Calculated properties

Formula; Space group; System; Method; Result; experiment
rhombohedral BaRh2Zn; R3m; neutral rhodium on the zinc site (Rh(Zn)), 32-atom host supercell; hybrid DFT (HSE06); density of states within about 0.4 eV of the Fermi energy 0.538 states/eV per atom; -
ScNi7; P-6m2; -; DFT (r2SCAN); "density of states within about 0.4 eV of the Fermi energy 1.069 states/eV per atom; electron spin polarization in an energy window around E_F -67.20 %; maximum spin magnetic moment on a single atom 0.730 μB"; -
TaNbW6; Imm2; (010) surface, 11.2 Å film; r2SCAN+SOC; density of states within about 0.2 eV of the Fermi energy 0.570 states/eV per atom; -
rhombohedral MgPd4Sn2; R-3m; (0001) face, film thickness 21.7 Å; HISS; computed E_g 0.0 eV; -
hexagonal MnCu4In; P63mc; -; SOGGA; "density of states within about 0.4 eV of the Fermi energy 0.362 states/eV per atom; electron spin polarization in an energy window around E_F -3.61 %; maximum spin magnetic moment on a single atom 3.861 μB"; ordered moment 4.5 μB (for Mn, at 22 K, by neutron diffraction)
monoclinic Ba6PtAs2; C2/m; (010) face, film thickness 9.2 Å; DFT (r2SCAN); WF 2.1 eV; -
hexagonal HfMoN2; P-6m2; neutral molybdenum on the nitrogen site (Mo(N)) (next to 2 Hf and 3 Mo), 32-atom host supercell; DFT (PBEsol); density of states within about 0.4 eV of the Fermi energy 0.466 states/eV per atom; -
hexagonal CaLa2Ag6; P6/mmm; (10-10) face, film thickness 14.3 Å; DFT (PBEsol); surface energy σ 1.1 J m-2; -
rhombohedral K4CdP2; R-3m; -; PET-OMat-S (machine-learned potential); "VRH shear modulus G 7.68 GPa; Young's modulus (Voigt–Reuss–Hill average) 19.85 GPa; C11 27.89 GPa; C12 8.79 GPa; C13 8.74 GPa; C33 36.53 GPa"; -
rhombohedral Co4NiCu2; R-3m; -; EAM (force field); "VRH shear modulus G 64.85 GPa; Young's modulus (Voigt–Reuss–Hill average) 170.8 GPa; C11 270.1 GPa; C12 112.0 GPa; C13 87.22 GPa; C33 284.7 GPa"; -
tetragonal AuCu2GeTe4; I-42m; neutral native germanium interstitial (Ge(i)), 32 atoms per supercell, pure elements as reference; DFT (r2SCAN); E_f 0.8 eV; -
Ca2CuAl3; P63/mmc; -; DFT (r2SCAN); density of states within about 0.4 eV of the Fermi energy 0.382 states/eV per atom; -
tetragonal Fe2PtNi; I4/mmm; aluminum substitutional on iron (Al(Fe)), 1 of 16 replaced; DFT (PBEsol); "lattice parameter along the a axis 3.641 Å; lattice constant c 7.338 Å; average bond length at the dopant site (12 nearest neighbors) 2.606 Å; atomic volume change ΔΩ/Ω_0 0.280 %"; -
monoclinic CsLiCd3O4; Cm; -; DFT (PBEsol); "polycrystalline transverse sound velocity 2.047 km/s; Debye temperature derived from elastic moduli 273.1 K"; -
tetragonal BaMg2Bi2; I4/mmm; (101) face, film thickness 13.2 Å; AM05; EA 3.4 eV; -
orthorhombic NiBi; Cmcm; (100) face, film thickness 3.7 Å; hybrid DFT (HSE06); computed E_g 0.0 eV; bulk NiBi (B8_1, P63/mmc): band gap 0 eV (a metal, no gap)